DFT results

rhombohedral MgZn$_3$STe$_3$ (R3m, No. 160) was studied in r2SCAN, where its hole mass (harmonic mean over directions) equals 0.301 m_e. monoclinic scandium tantalum sulfide (ScTaS$_4$) (P2/m, No. 10) was studied in LDA, where its density of states within about 0.2 eV of the Fermi level equals 0.120 states/eV per atom, its shear modulus (Hill average) equals 37.22 GPa, its Young's modulus (Hill average) equals 89.56 GPa and its Poisson's ratio (Hill average) equals 0.203. trigonal FeSb$_2$O$_6$ (P$\bar{3}$1m, No. 162) was studied in PBEsol, where its calculated band gap equals 0.0 eV. Ga2TeSe (P63mc) (-0.8% biaxial strain in the (0001) plane) was studied in rev-vdW-DF2, where its calculated smallest direct gap equals 0.423 eV. Experimentally, GaTe0.5Se0.5 (alloy, monoclinic, C2/m) has a band gap of 1.8 eV (nanostructure, photoluminescence). Within vdW-DF-cx, tetragonal manganese iridium germanide (MnIr$_4$Ge$_6$) (I$\bar{4}$2m, No. 121) (on the lattice of MnCo4Ge6) is found to have a density of states within about 0.4 eV of the Fermi level of 0.258 states/eV per atom, a spin polarisation near the Fermi level of -30.32 % and a largest spin moment on one atom of 3.804 μB. Within PBEsol, hexagonal hafnium chromium silicide (Hf$_2$Cr$_3$Si) (P6$_3$/mmc, No. 194) is found to have a volume of 14 Å³ per atom. orthorhombic intermetallic FeMnPtAu$_5$ (Pmm2, No. 25) was studied in PET-OMat-S (machine-learned potential), where its lowest optical phonon at the zone centre (negative if imaginary) equals 43.25 cm⁻¹. Within HSE06, orthorhombic lead tin magnesium telluride (PbSnMgTe$_3$) (Imm2, No. 44) is found to have a volume of 31 Å³ per atom. Within MS-B86bl, rhombohedral intermetallic Ta$_3$Ru$_2$ (R$\bar{3}$m, No. 166) is found to have a density of states within about 0.2 eV of the Fermi level of 0.944 states/eV per atom. monoclinic C$_5$FeO$_5$ (C2/c, No. 15) (at 6 GPa) was studied in HSE06+D3, where its electron effective mass equals 2.96 electron masses. triclinic C$_9$Fe$_3$O$_9$Te$_2$ (P$\bar{1}$, No. 2) (at 1 GPa) was studied in r2SCAN+rVV10, where its longest distance from Fe to its first shell of neighbours equals 1.781 Å and its change in volume equals -6.810 %. monoclinic lead cadmium tin sulfide (PbCdSn$_4$S$_6$) (P2/m, No. 10) (at 2 GPa) was studied in optPBE-vdW, where its volume equals 24 Å³ per atom.